Simulation summary

Within OFR2, Tc2Fe in I4/mmm is found to have a volume of 13.3 Å³/atom.
Cs2LaNdSe4 in P2/m was studied in r²SCAN+rVV10, where its volume equals 35.0 Å³/atom.
the vanadium indium boride V<sub>4</sub>InB<sub>4</sub> in #71 was studied in r2SCAN, where its volume equals 10.6 Å³/atom.
RbGe4Nb16Te16 in P4/m was studied in r²SCAN+rVV10, where its volume equals 28.7 Å³/atom.
Sc6Ta2C7 in Fm-3m was studied in r2SCAN, where its volume equals 12.8 Å³/atom.
intermetallic Ni<sub>26</sub>Rh<sub>2</sub>Pt<sub>49</sub>Cd in #143 was studied in r2SCAN, where its volume equals 14.1 Å³/atom.
HeTa<sub>4</sub>P in #97 (spin polarization neglected) was studied in r2SCAN, where its volume equals 15.1 Å³/atom.
Be11Al2Si11P24 in P1 was studied in LAK, where its volume equals 17.2 Å³/atom.
Within HSE06, SbSi<sub>6</sub>N<sub>7</sub> in #159 is found to have a volume of 11.5 Å³/atom.
ordered Ga<sub>0.5</sub>Al<sub>0.5</sub>P in #115 was studied in HSE06, where its volume equals 20.5 Å³/atom.
TlCu6Cd6Al5S18 in Cm was studied in r²SCANh, where its volume equals 20.9 Å³/atom.
Li<sub>2</sub>Ta<sub>7</sub>C<sub>6</sub>N<sub>2</sub> in #164 was studied in r2SCAN, where its volume equals 10.6 Å³/atom.
Within r²SCAN+rVV10, the yttrium indium telluride YInTe<sub>2</sub> in #166 is found to have a volume of 33.4 Å³/atom.
TiO2 in C2/m was studied in r²SCAN+U, where its volume equals 12.1 Å³/atom. In the lab, TiO2 (P42/mnm) shows a volume of 10.38 Å³/atom (diffraction).
intermetallic Re<sub>25</sub>Cd<sub>4</sub> in #217 (spin polarization neglected) was studied in r2SCAN, where its volume equals 15.5 Å³/atom.
Within r2SCAN, intermetallic Sr<sub>2</sub>PdAu in #38 is found to have a volume of 28.4 Å³/atom.
Within r2SCAN, the bismuth palladium oxide Bi<sub>4</sub>PdO<sub>6</sub> in #227 is found to have a volume of 17.6 Å³/atom.
LiTlBa<sub>2</sub>Mg<sub>4</sub>W<sub>2</sub>O<sub>8</sub>(PO<sub>4</sub>)<sub>4</sub> in #5 was studied in r2SCAN, where its volume equals 12.5 Å³/atom.
the hafnium zirconium carbide HfZrC in #74 was studied in r2SCAN, where its volume equals 16.9 Å³/atom.
Ba3PoS2 in P63/mmc was studied in r²SCAN+rVV10, where its volume equals 36.7 Å³/atom.
the zinc rhenium nitride ZnRe<sub>2</sub>N<sub>4</sub> in #57 was studied in r2SCAN, where its volume equals 10.9 Å³/atom.
Within HSE06, TlLaMgWO<sub>6</sub> in #11 is found to have a volume of 12.9 Å³/atom.
the gold tantalum oxide AuTaO<sub>4</sub> in #65 was studied in r2SCAN, where its volume equals 14.0 Å³/atom.
Ba<sub>24</sub>ThZr<sub>2</sub>RuO<sub>32</sub> in #123 was studied in r2SCAN, where its volume equals 21.1 Å³/atom.